Simulation summary

MACE-MPA-0 (machine-learned potential) predicts that Bi2Pb2O7 (Fd-3m, No. 227) has a mean atomic volume of 16.3 Å^3/atom. PBEsol gives CoFe (Pm-3m, No. 221) (remark: doubtful: the cells may differ in a second way, such as a distortion that only some of them made, so their differences needn't come from the stated change) a mean atomic volume of 10.9 Å^3/atom. Experimentally, it has a volume of 11.66 Å³/atom (diffraction). PET-MAD-S 1.6 (machine-learned potential) predicts that Pd2Cu3 (P4/mmm, No. 123) ([110], [001] shear strain component = +3.38%) has a total energy per atom referenced to zero strain of 4.406 meV per atom and a shear stress of 3.288 GPa. LDA predicts that GaAl2P3 (P3m1, No. 156) has a C33 of 177.6 GPa, a C44 of 45.31 GPa, an isotropic Poisson ratio (VRH) of 0.258, an empirical Vickers hardness estimate of 7.770 GPa, a longitudinal sound velocity v_l (polycrystalline) of 7.239 km s⁻¹ and a shear sound speed (polycrystalline) of 4.134 km s⁻¹. BLYP+D3 predicts that InGaN2 (P3m1, No. 156) has a mean atomic volume of 14.2 Å^3/atom. PBEsol gives zincblende GaN (remark: without LO-TO splitting) a top zone-centre optical mode of 534 cm^-1. Measurements on it find a highest zone-centre phonon of 552 cm⁻¹. PBE gives Co3RhAl4 (Im-3m, No. 229) ((110) biaxial strain, ε_∥ = -2.25%, ε_⊥ = 0) an avg. NN distance r_NN of 2.452 Å, a minimum first-shell coordination distance d_min of Al of 2.452 Å and a maximum first-shell Al–neighbour separation r_max of 2.490 Å. PBEsol gives Mn2RhCoGe2 (P-6m2, No. 187) a density of 9.109 g/cc, an avg. NN distance r_NN of 2.419 Å, a cell length a of 4.132 Å, a unit cell dimension c of 5.140 Å and an average of the 11 shortest interatomic distances from the Rh site of 2.607 Å.